DFT results

[r2SCAN+rVV10] Cl₆KRu in F-43m, No. 216: formation enthalpy = -1.1 eV atom⁻¹
[r2SCAN+U] Br₅Mn₃ in Pm, No. 6: formation enthalpy = -1.1 eV atom⁻¹
[r2SCAN0] BeCl₂ in I-43m, No. 217: formation enthalpy = -1.7 eV atom⁻¹; vs measured: BeCl2 (α): formation enthalpy = -490.4 kJ/mol (298 K)
[HSE] GaLiPdTi in F-43m, No. 216: formation enthalpy = -0.6 eV atom⁻¹
[GGA-PBE] Ga₂Pt₅ in C2/m, No. 12: formation enthalpy = -0.5 eV atom⁻¹
[r²SCAN] BaN₅PTh₂ in I4/mcm, No. 140: formation enthalpy = -1.5 eV atom⁻¹
[r2SCAN+U] Cl₆TcV in R3, No. 146: formation enthalpy = -1.3 eV atom⁻¹
[r²SCAN] Cu₄Ge₂NiS₇ in C2, No. 5: formation enthalpy = -0.4 eV atom⁻¹
[r2SCAN+U] Ag₂CuFeO₄ in P2/m, No. 10: formation enthalpy = -0.9 eV atom⁻¹
[PBE0] LT-GePtTi: formation enthalpy = -1.1 eV atom⁻¹
[r²SCAN] LaN₃Nb in R-3c, No. 167: formation enthalpy = -1.2 eV atom⁻¹
[GGA-PBE] Cl₆MnNa₂ in P4₂/mnm, No. 136: formation enthalpy = -1.3 eV atom⁻¹
[r²SCAN] ThSiO4 in I41/amd: formation enthalpy = -3.6 eV atom⁻¹; vs measured: formation enthalpy = -2144 kJ/mol (powder, 298 K, oxide melt solution calorimetry)
[HSEsol] Cs2PbBr6 in Fm-3m: formation enthalpy = -1.2 eV atom⁻¹
[GGA-PBEsol] CaMnO₂ in Pmmn, No. 59: formation enthalpy = -2.1 eV atom⁻¹
[GGA-PBE] Al₂MgSc₂Si₂ in C2/m, No. 12: formation enthalpy = -0.5 eV atom⁻¹
[GGA-PBE] B2 ScAg in Pm-3m: formation enthalpy = -0.3 eV atom⁻¹; vs measured: formation enthalpy = -52.5 kJ/mol
[r2SCANh] BaMg₃S₄ in I-42m, No. 121: formation enthalpy = -1.8 eV atom⁻¹
[r²SCAN] FLi₃O in Cmcm, No. 63: formation enthalpy = -2.4 eV atom⁻¹
[HSEsol] CsHgSe in Cm, No. 8: formation enthalpy = -0.8 eV atom⁻¹
[r²SCAN] Ag₄O₇P₂ in P1, No. 1: formation enthalpy = -1.4 eV atom⁻¹; vs measured: Ag4O7P2 (phase not stated): formation enthalpy = -453 kcal/mol (298 K)
[GGA-PBE] AsNi₇ in Fm-3m, No. 225: formation enthalpy = -0.1 eV atom⁻¹
[r²SCAN] K4V2O7 in C2/m: formation enthalpy = -2.5 eV atom⁻¹
[r²SCAN] FeOCl·H₂O in P2₁, No. 4: formation enthalpy = -1.2 eV atom⁻¹
[r²SCAN] AgO₂Y in P6₃/mmc, No. 194: formation enthalpy = -2.5 eV atom⁻¹
[r²SCAN] LiLu₃O₅ in P-1, No. 2: formation enthalpy = -3.5 eV atom⁻¹
[r2SCAN+rVV10] Be11CP6 in R3: formation enthalpy = -0.2 eV atom⁻¹
[r²SCAN] AgBaSb in P-6m2, No. 187: formation enthalpy = -0.9 eV atom⁻¹
[GGA-PBE] O₅SiSr₃ in I4/mcm, No. 140: formation enthalpy = -2.9 eV atom⁻¹
[r2SCAN+rVV10] BaS3 in P-421m: formation enthalpy = -1.3 eV atom⁻¹
[GGA-PBE] BeO₄SiSr in P6₃, No. 173: formation enthalpy = -2.9 eV atom⁻¹
[r²SCAN] GaNa₅O₄ in Pmmn, No. 59: formation enthalpy = -1.7 eV atom⁻¹